DFT results

Within HSE06, Cu3PSe4 [Pmn21] is found to have a computed band gap of 1.07 eV. Experimentally, it has a band gap of 1.4 eV (powder, 295 K, diffuse reflectance).
Within HSE06, Li<sub>2</sub>MgGeO<sub>4</sub> [Pmn2<sub>1</sub>] is found to have a computed band gap of 5.81 eV. In experiments on it, the band gap is 5.47 eV (orthorhombic Pmn2_1, powder, 300 K, diffuse reflectance spectroscopy).
Mg<sub>2</sub>MnTiO<sub>5</sub> [Ima2] was studied in r²SCAN+U, where its computed band gap equals 2.86 eV.
SrNi<sub>3</sub>Ga<sub>2</sub> [P6/mmm] was studied in r²SCAN, where its computed band gap equals 0.00 eV.
Within LDA, V<sub>4</sub>AlSn [Cmmm] is found to have a computed band gap of 0.00 eV.
Within HSE06, chalcopyrite ZnSiP2 [I-42d] is found to have a computed band gap of 2.00 eV. In the lab, ZnSiP2 (I-42d) shows a band gap of 2.2 eV (approximate value).
Within HSE06, NaSbI<sub>4</sub> [P2/c] is found to have a computed band gap of 2.70 eV.
Within vdW-DF3-opt2, 3R-NbSe<sub>2</sub> [R3m] is found to have a computed band gap of 0.00 eV. As measured, NbSe2 (P63/mmc) has a band gap of 0 eV (a metal, no gap).
Within HSE06, LiYSiO4 [P21/c] is found to have a computed band gap of 6.99 eV.
Within r²SCAN, cubic Cs2AgInCl6 is found to have a computed band gap of 1.61 eV.
Within r²SCAN+U, MnAlSbO<sub>5</sub> [Pbam] is found to have a computed band gap of 0.57 eV.
Within r²SCAN+U, Mg2FeNb2O8 [C2/c] is found to have a computed band gap of 2.13 eV.
Within an optimally tuned hybrid with spin-orbit coupling, chalcopyrite CuInTe<sub>2</sub> is found to have a computed band gap of 0.89 eV. Experiment gives it a band gap of 0.95 eV.
Within HSE06, Cu2MgSiTe4 [I-42m, tetragonal] is found to have a computed band gap of 1.56 eV.
Within HSE06, MgHfO<sub>3</sub> [R3c] is found to have a computed band gap of 6.93 eV.
Sc<sub>7</sub>V<sub>9</sub>O<sub>24</sub> [P1] was studied in r²SCAN+U, where its computed band gap equals 1.04 eV.